Simulation summary

Formula, Symmetry, Case, Theory, Remark, Result, experiment
Ni2VGa, Fm-3m, -, BEEF-vdW, -, spin magnetic moment of Ni 0.00 μ_B; spin magnetic moment of V 0.00 μ_B, -
cubic cadmium sulphide, F-43m, -, revPBE, -, enthalpy of formation -0.64 eV/atom, "formation enthalpy = -147.6 kJ/mol, or -0.7651 eV/atom (powder, 298 K, oxide melt drop solution calorimetry)"
thenardite (sodium sulphate), Fddd, -, B3LYP, -, calculated smallest direct gap 7.19 eV, -
barium yttrium indium telluride Ba2YInTe5, Cmc2_1, -, r2SCAN+rVV10, -, cohesive energy (E_c) 4.23 eV/atom, -
La-Ni compound LaNi, Cmcm, -, r2SCAN+D3, -, mean atomic volume 22.1 Å³ per atom, -
orthorhombic beryllium silicon nitride, Pna2_1, -, r²SCAN, -, enthalpy of formation -1.39 eV/atom, -
GdAl2, Fd-3m, -, r2SCAN+D3, -, cell length a 7.840 Å, a = 7.9 Å (Cu2Mg type)
delafossite PdCrO2, -, -, "HSEsol, Reuss's bound, as under hydrostatic pressure", -, bulk modulus B 194 GPa, -
SrSn2Se4, Fdd2, -, r2SCAN+D4, it relaxed far from the starting structure, enthalpy of formation -0.96 eV/atom, -
monoclinic gallium telluride, C2/m, -, r2SCAN+D3, the highest of several in any direction, zone-center LO phonon frequency 278 1/cm, -
Rb2ZrF6, P-3m1, -, revPBE+D3, without LO-TO splitting, highest phonon wavenumber at q = 0 (without LO–TO splitting) 552 1/cm, -
gadolinium silicide Gd5Si3, P6_3/mcm, -, optB86b-vdW, -, mean atomic volume 25.0 Å³ per atom, volume = 25.19 Å³/atom (diffraction)
Ca2CuO3, Immm, -, BLYP, -, C33 228 GPa; C44 97.7 GPa; C66 28.3 GPa, -
rutile-type manganese(II) fluoride, -, -, revPBE+D3, D3 may have made this false, "sound velocity, longitudinal 5.55 km s⁻¹; transverse sound velocity v_t 2.56 km s⁻¹; characteristic Debye temperature Θ 350 K", "longitudinal speed of sound = 5.779 km/s (rutile, 300 K, Hill average of single-crystal constants, pulse ultrasonic), transverse speed of sound = 2.764 km/s (rutile, 293 K, Hill average of single-crystal constants, pulse ultrasonic), Debye temperature = 392.4 K (rutile, 293 K, from elastic constants, Hill average of single-crystal constants, pulse ultrasonic)"
gadolinium calcium oxyborate, Cm, -, DFT-LDA, -, clamped-ion dielectric permittivity ε(∞) 3.35, -
AlB2-type uranium diboride, -, -, LAK, -, enthalpy of formation -0.61 eV/atom, formation enthalpy = -164.43 kJ/mol (298 K)
calcite-type gallium borate, R-3c, -, LAK, -, cell length a 4.603 Å; unit-cell edge length c 14.369 Å, "a = 4.571, c = 14.192 Å (single crystal, 293 K, single-crystal X-ray diffraction)"
tetragonal pentamolybdenum trisilicide, -, -, optB86b-vdW, -, cell length a 9.658 Å; unit-cell edge length c 4.899 Å, "a = 9.648, c = 4.913 Å (W5Si3 type)"
B1 lithium bromide, -, -, GGA-PBEsol, -, cell length a 5.410 Å, "a = 5.5 Å (rock-salt, powder X-ray diffraction)"
tetragonal thallium indium diselenide, -, r2SCAN+rVV10 optimized structure, an optimally tuned hybrid with spin-orbit coupling, -, calculated E_gap 1.06 eV, band gap = 1.1 eV
thallium copper tin sulfide Tl2Cu2SnS4, Ibam, with r2SCAN cell and atomic positions, B3LYP, -, calculated smallest direct gap 1.92 eV, -
Ca3Fe2Si3O12, Ia-3d, -, DFT-LDA, -, mean atomic volume 10.5 Å³ per atom, "volume = 10.97 Å³/atom (293 K, diffraction)"
Mn3Sn, P63/mmc, -, PBE+D3, -, mean atomic volume 13.8 Å³ per atom, volume = 15.77 Å³/atom (diffraction)
NaV2O4, C2/c, -, r2SCAN0, -, mean atomic volume 11.6 Å³ per atom, "volume = 11.58 Å³/atom (293 K, diffraction)"